DFT results

formula	space group	case	functional	result	measured
B2 RuGa	Pm-3m	-1.5% biaxial strain in the (001) plane	HSE06	computed band gap 0.0 eV	-
Sb	Pm-3m	-	PBEsol+D3(BJ)	bulk modulus 70 GPa	Sb (trigonal, R-3m): bulk modulus = 38.7 GPa (single crystal, 298 K, Reuss value from single-crystal elastic constants)
orthorhombic Mn$_5$Au	Cmmm, No. 65	-	r2SCAN	transverse speed of sound in a polycrystal 2.361 km/s; elastic Debye temperature 315.1 K	-
tetragonal V$_5$MoC$_4$	P4/m, No. 83	-	LDA	density of states within about 0.2 eV of the Fermi level 0.506 states/eV per atom	-
α-PbO2-type GeO$_2$	-	-3% biaxial strain parallel to (010)	r2SCAN	volume 9 Å³ per atom	unstrained GeO2 (P42/mnm): volume = 9.26 Å³/atom (diffraction)
Sn3O4	P21/c	-	r²SCAN+rVV10	lattice constant a 8.124 Å; lattice constant b 4.846 Å; lattice constant c 5.762 Å; density 6.172 g/cm³; mean distance to the nearest neighbour 2.070 Å; β of the conventional cell 94.83 °	-
trigonal Pb$_2$Mg$_2$SSe$_3$	P3m1, No. 156	-	HSE06	electron effective mass 0.45 electron masses	-
cubic CoRu$_2$Sb	Fm-3m, No. 225	-	PBEsol	density of states within about 0.2 eV of the Fermi level 1.057 states/eV per atom; mean Fermi velocity 2.114 10⁵ m/s; spin polarisation near the Fermi level -39.41 %; largest spin moment on one atom 1.780 μB; magnetocrystalline anisotropy (positive for an easy axis) 0.000 meV/atom; magnetocrystalline anisotropy per volume (positive for an easy axis) 0.000 MJ/m³	-